Calculated properties

- PbZn$_4$GeO$_8$ in C2/m: GGA-PBEsol onset energy of strong light absorption (abs. coeff. 10/μm) 2.642 eV, reflectivity R(λ = 589 nm) 17.75 %, refractive index n (λ = 589 nm) 2.412, 589 nm extinction coefficient 0.299, refractive index n (λ = 193 nm) 2.204, 193 nm extinction coefficient 0.938
- CH3F2NOS in P-1, at 0.5 GPa: HSE06+D3 unit-cell parameter a 5.066 Å, b 6.184 Å, c-axis lattice parameter 6.886 Å, density 1.940 g/cc, mean nearest-neighbour distance 1.302 Å; vs experiment: CH3F2NOS (P-1): a = 5.22, b = 6.383, c = 7.041 Å (single crystal, 140 K, single-crystal X-ray diffraction, on the paper's own axes)
- Cd3GeS3Te in Amm2: DFT-LDA (remark: doubtful: it includes the strain energy of another functional's geometry) ΔH$_f$ -0.43 eV/atom
- In2Al3As4Sb in Imm2: LAK electron effective mass m* 0.09 m_0
- Cu$_4$Ti$_3$Mg in R$\bar{3}$m: EAM (force field) lowest optical-branch frequency at the BZ center (negative for an imaginary mode) 98.37 cm^-1
- Co$_2$UGe$_2$ in I4/mmm, under biaxial strain of +1.6% in the (001) plane: PBEsol+SOC (remark: doubtful: the cells may be in different spin or electronic states, so their differences needn't come from the stated change) magnetization M 0.48 Bohr magnetons per atom
- Zr$_3$N in P6$_3$22: r2SCAN+rVV10 (remark: doubtful: the average over energy may be far from the value at the Fermi level itself, and can even change the other way) density of electronic states g(E) within roughly 0.2 eV on either side of the Fermi level 0.532 states/eV per atom
- InRh$_6$Ir in P4/mmm: r2SCAN+SOC average volume per atom 14.5 Å³/atom
- Pd$_3$W in Pm$\bar{3}$m: PET-OMat-S (machine-learned potential) bulk modulus 243 GPa
- Al$_6$NiTi in C2/m, C2/m ordering, 83% unlike pairs: MACE-MPA-0 (machine-learned potential) Γ-point frequency of the computational cell's topmost phonon branch 329.0 cm^-1, relative energy taking the C2/m atomic ordering with 50% unlike-species pairs as zero 0.628 meV atom⁻¹
- PtSn$_2$S$_3$Se$_3$ in P3m1, under biaxial strain of +1.6% in the (0001) plane: HSE06+D3 strain perpendicular to the (0001) plane -1.843 %
- TiCu$_2$S$_2$Te in Imm2: WC average volume per atom 20.7 Å³/atom